Mo2IrRh (P4/mmm, #123) (+1.6% isotropic strain within the (001) plane) was studied in MACE-MPA-0 (machine-learned potential) (remark: without LO-TO splitting), where its maximum zone-center phonon frequency (no LO-TO splitting) equals 138 cm^-1.
Within PBEsol, vacancy-ordered double perovskite rubidium hexachloropalladate(IV) (remark: without LO-TO splitting) is found to have a maximum zone-center phonon frequency (no LO-TO splitting) of 344 cm^-1.
Within r²SCAN, Sc2CuAgSn2S6 (Cm) (+1% uniaxial strain along [100]) (remark: without LO-TO splitting) is found to have a maximum zone-center phonon frequency (no LO-TO splitting) of 354 cm^-1.
Within SevenNet-0 (machine-learned potential), Mo2Pd5Ir (Amm2) (+2.25% shear strain between [100] and [001]) (remark: without LO-TO splitting) is found to have a maximum zone-center phonon frequency (no LO-TO splitting) of 201 cm^-1.
In2AlGaP2Sb2 (Cm, #8) was studied in HSE06 (remark: without LO-TO splitting), where its maximum zone-center phonon frequency (no LO-TO splitting) equals 368 cm^-1.
ZrCo2P2 (P-3m1, #164) was studied in r²SCAN (remark: without LO-TO splitting), where its maximum zone-center phonon frequency (no LO-TO splitting) equals 406 cm^-1.
Cd2GeSe4 (I-4, #82) was studied in WC (remark: without LO-TO splitting), where its maximum zone-center phonon frequency (no LO-TO splitting) equals 281 cm^-1.
Within HSE06, AgCNS (Pnnm, #58) (-1.5% isotropic strain within the (001) plane) (remark: without LO-TO splitting) is found to have a maximum zone-center phonon frequency (no LO-TO splitting) of 2252 cm^-1. In experiments on unstrained AgCNS (C2/c), the highest zone-centre phonon is 2150 cm⁻¹ (powder, Raman).